Calculated properties

PBE+D3(BJ) gives HfSe2 (P-3m1, #164) (at 2 GPa) a cell volume per atom of 23 Å³/atom.

DFT-PBEsol predicts that K2IrF6 (P-3m1, #164) has a cell volume per atom of 15 Å³/atom. As measured, it has a volume of 15.00 Å³/atom (diffraction).

PET-MAD-S 1.6 (machine-learned potential) predicts that Ba2ZrTiO6 (P4/mmm) (+0.5% biaxial strain in the (100) plane) has a cell volume per atom of 14 Å³/atom.

PET-MAD-S 1.6 (machine-learned potential) predicts that GaAlAsSb (R3m) (-2% biaxial strain in the (10-10) plane) has a cell volume per atom of 25 Å³/atom.

DFT-PBEsol gives bcc Mo (at 8 GPa) a cell volume per atom of 15 Å³/atom. Measurements on Mo (Im-3m) at ambient pressure find a volume of 15.59 Å³/atom (diffraction).

revPBE gives NiPt2 (Fm-3m, #225) a cell volume per atom of 16 Å³/atom.

DFT-r2SCAN predicts that ZrMoN2 (P-3m1, #164) has a cell volume per atom of 11 Å³/atom.

DFT-PBE predicts that Fe6TeSe5 (R3, #146) (at 8 GPa) has a cell volume per atom of 16 Å³/atom.

DFT-PBE predicts that Sn2GeSi (Pmm2, #25) ([001] axis strained uniaxially by -1%) has a cell volume per atom of 29 Å³/atom.

DFT-PBE gives MgCu3O4 (P-43m, #215) a cell volume per atom of 12 Å³/atom.

SCAN gives Ca2AlBiO6 (Fm-3m, #225) (at 6 GPa) a cell volume per atom of 12 Å³/atom.

DFT (LDA) predicts that tetradymite-type Sb2SeTe2 (R-3m, #166) has a cell volume per atom of 29 Å³/atom. In experiments on it, the volume is 30.32 Å³/atom (302 K, diffraction).

DFT-PBE gives InN (F-43m, #216) (-3% (001) biaxial strain) a cell volume per atom of 16 Å³/atom. Experimentally, unstrained InN (P63mc) has a volume of 15.39 Å³/atom (diffraction).

MACE-MPA-0 (machine-learned potential) gives NbTa (Cmmm) a cell volume per atom of 18 Å³/atom.

DFT-PBEsol predicts that Nb2CN (P3m1, #156) ([1-100] axis strained uniaxially by +1.2%) has a cell volume per atom of 13 Å³/atom.

DFT-PBEsol predicts that PdNiSi4 (R-3m, #166) (at 2.5 GPa) has a cell volume per atom of 14 Å³/atom.

r2SCAN+D3(BJ) predicts that CuBr2 (C2/m) (-1.6% biaxial strain in the (001) plane) has a cell volume per atom of 24 Å³/atom. When unstrained CuBr2 (C2/m) is measured, the volume is 25.58 Å³/atom (293 K, diffraction).

DFT (LDA) gives Ca2TiSiO6 (Fm-3m, #225) a cell volume per atom of 10 Å³/atom. Experimentally, it has a volume of 10.17 Å³/atom (diffraction).

DFT-PBE gives Bi3P (Cm) a cell volume per atom of 32 Å³/atom.

DFT-PBEsol predicts that Hf2Ti2VN5 (I4/mmm, #139) (-1% (001) biaxial strain) has a cell volume per atom of 10 Å³/atom.

rigid-ion Morse (force field) predicts that A-type Sc2O3 has a cell volume per atom of 12 Å³/atom. Experiment gives Sc2O3 (Ia-3) a volume of 11.89 Å³/atom (296 K, diffraction).

DFT-PBEsol predicts that Sc5In2N7 (Immm, #71) (ordered, space group Immm, 48% unlike pairs) has a cell volume per atom of 12 Å³/atom.

PBE+U predicts that calcium-ferrite-type NaCr2O4 has a cell volume per atom of 10 Å³/atom.

DFT (LDA) predicts that cubic K3Sb (Fm-3m, #225) (at 3 GPa) has a cell volume per atom of 30 Å³/atom. Experimentally, K3Sb (Fm-3m) at ambient pressure has a volume of 38.29 Å³/atom (diffraction).